Computed values

- A15 IrMo3, at 5 GPa: HSEsol lowest zone-center optical phonon frequency (negative if imaginary) 86.37 cm^-1
- strontiofluorite (SrF2), +4.5% shear strain between [001] and [110]: PET-MAD-S 1.6 (machine-learned potential) elastic strain energy 3.516 meV/atom, τ 1.502 GPa
- tetragonal Ni2PtCoFe2 (P4mm, no. 99), -2.4% biaxial strain in the (110) plane: r²SCAN lowest zone-center optical phonon frequency (negative if imaginary) -269.5 cm^-1
- monoclinic ZnCuMg (Pm, no. 6): HISS calculated energy gap 0.00 eV
- monoclinic Ba2CN2BrI (Cm, no. 8), at 1.5 GPa: SOGGA total (electronic + ionic) dielectric constant 8.6
- monoclinic ThLi2K2O4 (C2/m, no. 12): MACE-MPA-0 (machine-learned potential) lowest zone-center optical phonon frequency (negative if imaginary) 84.72 cm^-1
- rhombohedral Be3MgS2Te2 (R3m, no. 160): r²SCAN ΔH_f -0.75 eV per atom
- tetragonal GaY5 (P4/mmm, no. 123): r²SCAN phonon-limited in-plane resistivity ρ_ab at room temperature 102.2 μΩ-cm, 300 K lattice-scattering resistivity along c 146.2 μΩ-cm, λ 0.775, electron MFP at room temperature 1.741 nm
- cubic SnS2 (Fd-3m, no. 227): PBEsol modulus of rigidity (Hill average) 27.13 GPa, E_Hill 66.75 GPa, elastic tensor component C11 66.34 GPa, elastic tensor component C12 28.71 GPa, elastic tensor component C44 34.67 GPa
- orthorhombic AuK2As (Cmcm, no. 63): HSE06 transverse elastic wave velocity in the polycrystal 1.452 km/s, elastic Debye temperature θ_D 155.1 K
- monoclinic In5N2PSbAs (Cm, no. 8): PET-MAD-S 1.6 (machine-learned potential) average volume per atom 22.8 A^3/atom
- monoclinic Sn2Si3C3 (Pm, no. 6), +1% biaxial strain in the (100) plane: r²SCAN calculated energy gap 0.00 eV
- rhombohedral Ge5C3 (R3m, no. 160): HSE06 calculated energy gap 0.00 eV
- Ga2S2Se (Cc), -3% biaxial strain in the (001) plane: rSCAN average volume per atom 22.1 A^3/atom
- tetragonal Ga2AuAgZr8 (P422, no. 89): MACE-MPA-0 (machine-learned potential) K_0 93 GPa
- Ag, -1.5% biaxial strain in the (111) plane: r²SCAN average volume per atom 17.0 A^3/atom; vs experimental value: unstrained Ag (Fm-3m): volume = 17.05 Å³/atom (293 K, diffraction)